Calculated properties

Crystal	Symmetry	Case	Functional	Remark	Result	measured
α-Zn3V2O8	-	calcium on the vanadium site, 1/4 substitution	PBEsol+U	doubtful: the moment doesn't fit the electron count, so bands are partly filled on this k-mesh	calculated max. energy gap near E_F 2.142 eV; calculated occupied-unoccupied gap 0.000 eV	undoped Zn3V2O8 (Cmce): band gap 2.96 eV (powder, UV-vis absorption edge with integrating sphere)
(010)-oriented monoclinic BaSi2 surface	C2/m	10.4 Å thin film	MS1	doubtful: it includes the strain energy of another functional's geometry	surface energy 0.62 J m-2	-